First-principles data

PET-MAD-S 1.6 (machine-learned potential) gives GaSc2B2P4N in Imm2 a bulk modulus of 87 GPa.
r2SCAN meta-GGA predicts that LaRuAl in C2/m has a bulk modulus of 73 GPa.
MACE-MPA-0 (machine-learned potential) predicts that IrPt2AgAl4 in Pmmm has a bulk modulus of 186 GPa.
PET-OMAD-S (machine-learned potential) gives CaB2Te4 in I4/m a bulk modulus of 29 GPa.
SevenNet-0 (machine-learned potential) gives BaAl2SnO6 in P4/mmm a bulk modulus of 171 GPa.
PET-OMat-S (machine-learned potential) gives CrTa2Se4 in C2/m a bulk modulus of 69 GPa.
MACE-MPA-0 (machine-learned potential) gives NdGeSi in Cmcm a bulk modulus of 72 GPa.
HSEsol+SOC gives Ca3MgO in Pm-3m a bulk modulus of 45 GPa.
MACE-MPA-0 (machine-learned potential) predicts that Mn6ZnSnN2 in P4/mmm has a bulk modulus of 98 GPa.
r2SCAN meta-GGA gives Sc2Rh4ZnIn in R-3m a bulk modulus of 166 GPa.
SevenNet-l3i5 (machine-learned potential) gives Ba2BiBr in R-3m a bulk modulus of 20 GPa.
MACE-MPA-0 (machine-learned potential) gives YOs2GeP in I4mm a bulk modulus of 159 GPa.
r2SCAN meta-GGA gives Ti4CoZn3 in P4/mmm a bulk modulus of 138 GPa.
SevenNet-0 (machine-learned potential) predicts that PtCuO2 in R-3m has a bulk modulus of 153 GPa.
optB88-vdW predicts that InAlSbAs in P3m1 has a bulk modulus of 48 GPa.
SevenNet-0 (machine-learned potential) predicts that SrCrSi4O10 in P4/ncc has a bulk modulus of 80 GPa.
GGA-PBEsol predicts that Ba2VO3H in Immm has a bulk modulus of 103 GPa.
PET-OMat-S (machine-learned potential) gives MnSi in Pm-3m a bulk modulus of 189 GPa. When MnSi (P213) is measured, the bulk modulus is 164 GPa.
rVV10 predicts that C20H10Br8O4 in P-1 has a bulk modulus of 14 GPa.
GGA-PBEsol predicts that Cd3ZnSTe3 in R3m has a bulk modulus of 47 GPa.
PET-OMAD-S (machine-learned potential) gives Sn3S2Se in C2/c a bulk modulus of 54 GPa.
PET-OMat-S+D3(BJ) (machine-learned potential) predicts that Tl2GaAl2N5 in I-4m2 has a bulk modulus of 148 GPa.
r2SCAN meta-GGA predicts that BaMgSi in P63/mmc has a bulk modulus of 37 GPa.
PET-OMat-S (machine-learned potential) predicts that InAl2AsSb2 in Cm has a bulk modulus of 49 GPa.
PET-OMat-S (machine-learned potential) gives In4NAs3 in P3m1 (at the lattice parameters of In4NP3) a bulk modulus of 84 GPa.
PET-OMat-S (machine-learned potential) gives Hf4CuAl in P4/mmm a bulk modulus of 109 GPa.
GGA-PBEsol predicts that TaB2 in P6/mmm (at the lattice parameters of CrB2) has a bulk modulus of 672 GPa. Experiment gives TaB2 (AlB2-type hexagonal, P6/mmm) a bulk modulus of 336.3 GPa (powder, equation of state from high-pressure X-ray diffraction).
SevenNet-0 (machine-learned potential) predicts that RbKMg2BiSb in Amm2 has a bulk modulus of 17 GPa.
EAM (force field) predicts that Ta7Co in Im-3m has a bulk modulus of 175 GPa.
MACE-MPA-0 (machine-learned potential) gives Zr2TaGe6 in C222 a bulk modulus of 142 GPa.
HSE06 hybrid DFT predicts that ZrPd in P4/nmm has a bulk modulus of 132 GPa.
DFT-LDA gives PbTe in Fm-3m (on the lattice of InTe) a bulk modulus of 88 GPa. When unstrained PbTe (rock-salt, Fm-3m) is measured, the bulk modulus is 41 GPa.